DFT results

Formula; Symmetry; System; Theory; Result; measured
rock salt strontium telluride; Fm-3m, cubic; pressure: 1 GPa; PBEsol; "cell parameter a 6.556 angstrom; volumetric mass density 5.072 g/cm3; mean nearest-neighbour (NN) spacing 3.278 angstrom; shortest bond length from Sr to its first coordination sphere 3.278 angstrom; largest Sr–ligand distance in the first coordination shell 3.278 angstrom; relative volume change -2.604 %"; "SrTe (cF8, Fm-3m) at ambient pressure: a = 6.66 Å; SrTe (rock-salt, Fm-3m) at ambient pressure: density = 4.83 g/cm³"
Ti2CSn MAX phase; P63/mmc; +1% uniaxial strain along [0001]; PBEsol; "cell parameter a 3.133 angstrom; unit-cell parameter c 13.77 angstrom; volumetric mass density 6.426 g/cm3; mean nearest-neighbour (NN) spacing 2.330 angstrom; shortest bond length from Ti to its first coordination sphere 2.123 angstrom; largest Ti–ligand distance in the first coordination shell 2.123 angstrom"; "unstrained Ti2CSn (MAX phase, P63/mmc): a = 3.16, c = 13.67 Å; unstrained Ti2CSn (P63/mmc): density = 6.36 g/cm³"
CaNi2Si2; I4/mmm, tetragonal; -; PBEsol; "cell parameter a 3.948 angstrom; unit-cell parameter c 9.579 angstrom; volumetric mass density 4.752 g/cm3; mean nearest-neighbour (NN) spacing 2.438 angstrom"; a = 3.987, c = 9.672 Å (diffraction)
rock salt magnesium oxide; -; -; PBEsol; "cell parameter a 4.210 angstrom; volumetric mass density 3.588 g/cm3; mean nearest-neighbour (NN) spacing 2.105 angstrom; shortest bond length from Mg to its first coordination sphere 2.105 angstrom; largest Mg–ligand distance in the first coordination shell 2.105 angstrom"; a = 4.211 Å (powder, 294 K, Debye-Scherrer X-ray diffraction), density = 3.58 g/cm³ (periclase, 298 K)
Nb2CN; P3m1, trigonal; -; PBEsol; "cell parameter a 3.266 angstrom; unit-cell parameter c 5.785 angstrom; volumetric mass density 6.583 g/cm3; mean nearest-neighbour (NN) spacing 2.019 angstrom"; -
diplatinum silicide; I4/mmm, tetragonal; -; PBEsol; "cell parameter a 3.930 angstrom; unit-cell parameter c 5.940 angstrom; volumetric mass density 15.14 g/cm3; mean nearest-neighbour (NN) spacing 2.463 angstrom"; a = 3.933, c = 5.91 Å (α, ZrH2 type, at 34 at.% Si), density = 16.268 g/cm³ (X-ray)
LaPd2Ge2; I4/mmm; -; r2SCAN; "cell parameter a 4.388 angstrom; unit-cell parameter c 10.11 angstrom; volumetric mass density 8.477 g/cm3; mean nearest-neighbour (NN) spacing 2.689 angstrom"; a = 4.338, c = 10.063 Å (CeAl2Ga2 type)
AlB2N2P; I-4m2, tetragonal; +2.4% (001) biaxial strain; PBEsol; "cell parameter a 3.041 angstrom; unit-cell parameter c 12.45 angstrom; volumetric mass density 3.103 g/cm3; mean nearest-neighbour (NN) spacing 1.790 angstrom; shortest bond length from Al to its first coordination sphere 1.877 angstrom; largest Al–ligand distance in the first coordination shell 1.877 angstrom"; -
anti-La2O3-type Mg3Sb2; -; pressure: 2 GPa; PBEsol; "cell parameter a 4.497 angstrom; unit-cell parameter c 7.080 angstrom; volumetric mass density 4.238 g/cm3; mean nearest-neighbour (NN) spacing 2.842 angstrom; shortest bond length from Mg to its first coordination sphere 2.794 angstrom; largest Mg–ligand distance in the first coordination shell 3.200 angstrom"; "Mg3Sb2 (hexagonal, P-3m1) at ambient pressure: density = 3.99 g/cm³ (298 K); Mg3Sb2 (α, La2O3 type, P-3m1) at ambient pressure: a = 4.582, c = 7.243 Å"
cubic gallium arsenide; -; -1.5% (111) biaxial strain; PBEsol; "cell parameter a 5.648 angstrom; volumetric mass density 5.335 g/cm3; mean nearest-neighbour (NN) spacing 2.441 angstrom; shortest bond length from Ga to its first coordination sphere 2.441 angstrom; largest Ga–ligand distance in the first coordination shell 2.461 angstrom; strain along the (111) plane normal 0.767 %"; "unstrained GaAs (F-43m): a = 5.65 Å (300 K); unstrained GaAs (zinc-blende, F-43m): density = 5.317 g/cm³ (X-ray density from lattice constant)"
AlCu; P-6m2, hexagonal; -; PBEsol; "cell parameter a 2.753 angstrom; unit-cell parameter c 4.030 angstrom; volumetric mass density 5.682 g/cm3; mean nearest-neighbour (NN) spacing 2.566 angstrom"; AlCu (η, C2/m): density = 5.31 g/cm³
TiWMoAl; F-43m, cubic; -; PBEsol; "cell parameter a 6.253 angstrom; volumetric mass density 9.634 g/cm3; mean nearest-neighbour (NN) spacing 2.708 angstrom"; -
1T-lithium titanium disulfide; -; +1.6% (11-20) biaxial strain; PBEsol; "cell parameter a 3.418 angstrom; unit-cell parameter c 6.254 angstrom; volumetric mass density 3.156 g/cm3; mean nearest-neighbour (NN) spacing 2.476 angstrom; shortest bond length from Li to its first coordination sphere 2.564 angstrom; largest Li–ligand distance in the first coordination shell 2.578 angstrom"; unstrained LiTiS2 (P-3m1): a = 3.455, c = 6.195 Å
wurtzite gallium nitride; P63mc, hexagonal; -0.75% (0001) biaxial strain; PBEsol; "cell parameter a 3.159 angstrom; unit-cell parameter c 5.205 angstrom; volumetric mass density 6.182 g/cm3; mean nearest-neighbour (NN) spacing 1.937 angstrom; shortest bond length from N to its first coordination sphere 1.937 angstrom; largest N–ligand distance in the first coordination shell 1.950 angstrom"; "unstrained GaN (P63mc): a = 3.19, c = 5.189 Å; unstrained GaN (wurtzite, P63mc): density = 6.1 g/cm³ (300 K)"
fluorite cadmium fluoride; -; -; PBEsol; "cell parameter a 5.377 angstrom; volumetric mass density 6.428 g/cm3; mean nearest-neighbour (NN) spacing 2.328 angstrom; shortest bond length from F to its first coordination sphere 2.328 angstrom; largest F–ligand distance in the first coordination shell 2.328 angstrom"; a = 5.389 Å (fluorite), density = 6.382 g/cm³ (293 K)
antifluorite lithium selenide; Fm-3m, cubic; pressure: 4 GPa; PBEsol; "cell parameter a 5.794 angstrom; volumetric mass density 3.171 g/cm3; mean nearest-neighbour (NN) spacing 2.509 angstrom; shortest bond length from Li to its first coordination sphere 2.509 angstrom; largest Li–ligand distance in the first coordination shell 2.509 angstrom; relative volume change -8.936 %"; "Li2Se (Fm-3m) at ambient pressure: density = 2.91 g/cm³; Li2Se (anti-fluorite, Fm-3m) at ambient pressure: a = 6.001 Å (298 K)"
wurtzite zinc oxide; -; +0.8% (0001) biaxial strain; PBEsol; "cell parameter a 3.263 angstrom; unit-cell parameter c 5.183 angstrom; volumetric mass density 5.654 g/cm3; mean nearest-neighbour (NN) spacing 1.979 angstrom; shortest bond length from O to its first coordination sphere 1.979 angstrom; largest O–ligand distance in the first coordination shell 1.986 angstrom"; unstrained ZnO (P63mc): a = 3.25, c = 5.204 Å (bulk), density = 5.61 g/cm³ (bulk)
rock salt strontium oxide; Fm-3m, cubic; +0.5% (111) biaxial strain; PBEsol; "cell parameter a 5.145 angstrom; volumetric mass density 5.052 g/cm3; mean nearest-neighbour (NN) spacing 2.573 angstrom; shortest bond length from O to its first coordination sphere 2.573 angstrom; largest O–ligand distance in the first coordination shell 2.573 angstrom; strain along the (111) plane normal -0.337 %"; unstrained SrO (rock-salt, Fm-3m): a = 5.144 Å, density = 5.1 g/cm³
Cd2HgS3; I-4m2; -; PBEsol; "cell parameter a 4.142 angstrom; unit-cell parameter c 17.51 angstrom; volumetric mass density 5.765 g/cm3; mean nearest-neighbour (NN) spacing 2.530 angstrom"; -
NaCl-type calcium selenide; -; -; PBEsol; "cell parameter a 5.876 angstrom; volumetric mass density 3.898 g/cm3; mean nearest-neighbour (NN) spacing 2.938 angstrom; shortest bond length from Ca to its first coordination sphere 2.938 angstrom; largest Ca–ligand distance in the first coordination shell 2.938 angstrom"; a = 5.91 Å (rocksalt), density = 3.77 g/cm³ (B1)
InAlO3; R3m, rhombohedral; +2.4% (0001) biaxial strain; PBEsol; "cell parameter a 3.320 angstrom; unit-cell parameter c 17.57 angstrom; volumetric mass density 5.636 g/cm3; mean nearest-neighbour (NN) spacing 1.941 angstrom; shortest bond length from In to its first coordination sphere 2.173 angstrom; largest In–ligand distance in the first coordination shell 2.203 angstrom"; -
InAlSb2; P-4m2, tetragonal; -1.5% (001) biaxial strain; PBEsol; "cell parameter a 4.420 angstrom; unit-cell parameter c 6.423 angstrom; volumetric mass density 5.099 g/cm3; mean nearest-neighbour (NN) spacing 2.703 angstrom; shortest bond length from In to its first coordination sphere 2.793 angstrom; largest In–ligand distance in the first coordination shell 2.793 angstrom"; -
TaNbC2; P-6m2; -; PBEsol; "cell parameter a 3.025 angstrom; unit-cell parameter c 5.719 angstrom; volumetric mass density 10.91 g/cm3; mean nearest-neighbour (NN) spacing 2.255 angstrom"; -
tetragonal silicon disulfide; -; -3% (001) biaxial strain; PBEsol; "cell parameter a 5.334 angstrom; unit-cell parameter c 8.900 angstrom; volumetric mass density 2.418 g/cm3; mean nearest-neighbour (NN) spacing 2.139 angstrom; shortest bond length from Si to its first coordination sphere 2.139 angstrom; largest Si–ligand distance in the first coordination shell 2.139 angstrom"; "unstrained SiS2 (I-42d): a = 5.42, c = 8.718 Å (X-ray diffraction); unstrained SiS2 (orthorhombic, Ibam): density = 2.02 g/cm³"